Calculated properties

When InGa$_5$P$_6$ (space group P31m, No. 157) is calculated with LAK, the calculated lowest direct bandgap is 2.074 eV.
We ran r2SCANh on Cu2Ga2STe3 (space group C2) (+5.4% shear strain between [100] and [010]) and found that its calculated lowest direct bandgap is 1.320 eV, its energy relative to the unstrained structure is 9.723 meV per atom and its shearing stress is 2.320 GPa.
When NaAlSe$_2$ (space group I4/mcm, No. 140) is calculated with evGW@r2SCAN, the calculated lowest direct bandgap is 4.495 eV.
When Ba$_2$SrCaS$_4$ (space group P2/m, No. 10) (+2.25% uniaxial strain along [100], other dimensions held) is calculated with HSE06, the calculated lowest direct bandgap is 3.169 eV, the energy relative to the unstrained structure is 3.741 meV per atom and the uniaxial tensile stress (negative in compression) is 1.802 GPa.
When Hf$_2$TiS$_6$ (space group P$\bar{3}$m1, No. 164) (+2% biaxial strain in the (0001) plane, other dimensions held) is calculated with DD-RSH-CAM, the calculated lowest direct bandgap is 1.762 eV.
We ran PBEsol on Be$_2$Zn$_3$CdSe$_2$Te$_4$ (space group C2, No. 5) (+2% uniaxial strain along [100]) and found that its calculated lowest direct bandgap is 1.253 eV.
We ran EV93 on Bi2O2Se (space group I4/mmm) (+2% biaxial strain in the (100) plane) and found that its calculated lowest direct bandgap is 1.467 eV.
When Sr$_3$SbBr$_3$ (space group Pm$\bar{3}$m, No. 221) (on the lattice of Sr3AsBr3) is calculated with PBEsol, the calculated lowest direct bandgap is 1.136 eV.
We ran HSE06 on β-gallium(III) selenide (space group Cc, No. 9) (-0.8% biaxial strain in the (001) plane) and found that its calculated lowest direct bandgap is 2.119 eV, its energy relative to the unstrained structure is 0.762 meV per atom and its avg. in-plane stress (+ = tension) is -0.614 GPa. Experiment gives unstrained Ga2Se3 (β, Cc) a band gap of 1.98 eV (300 K, electrical).
When B$_3$N$_2$P (space group C222, No. 21) is calculated with r2SCAN, the calculated lowest direct bandgap is 1.673 eV.
When tetragonal lead titanate (space group P4mm, No. 99) is calculated with TPSSh, the calculated lowest direct bandgap is 3.625 eV.
When K$_2$TlPBr$_6$ (space group R$\bar{3}$, No. 148) is calculated with LDA, the calculated lowest direct bandgap is 1.391 eV.
We ran evGW0@PBEsol on Li$_2$TlAsI$_6$ (space group R$\bar{3}$, No. 148) and found that its calculated lowest direct bandgap is 3.110 eV.
When HgCd4SeTe4 (space group R3m) (-0.75% biaxial strain in the (0001) plane) is calculated with HSE06, the calculated lowest direct bandgap is 0.765 eV.
When Hf$_3$Sn$_2$S$_5$Se$_5$ (space group P3m1, No. 156) is calculated with B1WC, the calculated lowest direct bandgap is 2.114 eV.
When B$_2$NP (space group P$\bar{4}$m2, No. 115) is calculated with HSE06, the calculated lowest direct bandgap is 1.465 eV.
We ran HSE06 on Sr$_3$Al$_2$O$_6$ (tristrontium aluminate) (space group I4/mmm, No. 139) (+0.8% biaxial strain in the (001) plane) and found that its calculated lowest direct bandgap is 3.932 eV. As measured, unstrained Sr3Al2O6 (Pa-3) has a band gap of 6.3 eV.
When Sc$_2$S$_3$ (scandium(III) sulfide) (space group Pbcn, No. 60) is calculated with GLLB-SC, the calculated lowest direct bandgap is 2.904 eV. Experimentally, Sc2S3 (Fddd) has a band gap of 2.53 eV (powder, diffuse reflection spectroscopy).
When BiScS$_3$ (space group P2$_1$/m, No. 11) is calculated with HSE06, the calculated lowest direct bandgap is 2.368 eV and the hole effective mass (harmonic mean over directions) is 0.546 m0.
We ran r2SCAN on Sc$_2$InN$_3$ (space group Immm, No. 71) (at 10 GPa) and found that its calculated lowest direct bandgap is 2.088 eV.
When CN (space group Pnnm, No. 58) (+0.5% biaxial strain in the (010) plane) is calculated with DD-r2SCANH, the calculated lowest direct bandgap is 6.354 eV.
When rhombohedral bismuth selenide (space group R$\bar{3}$m, No. 166) (+2.4% uniaxial strain along [11-20], other dimensions held) is calculated with r2SCAN, the calculated lowest direct bandgap is 0.583 eV. Experimentally, unstrained Bi2Se3 (quintuple-layer structure, R-3m) has a band gap of 0.3 eV (ARPES).
When ZrGeO$_4$ (zirconium germanate) (space group Cmmm, No. 65) (-1.5% biaxial strain in the (001) plane) is calculated with GAM, the calculated lowest direct bandgap is 1.452 eV.
We ran PBEsol on 2H-silicon carbide (space group P6$_3$mc, No. 186) (+1.2% uniaxial strain along [1-100]) and found that its calculated lowest direct bandgap is 3.765 eV. Experiment gives unstrained SiC (3C, F-43m) a smallest direct gap of 6.0 eV (298 K).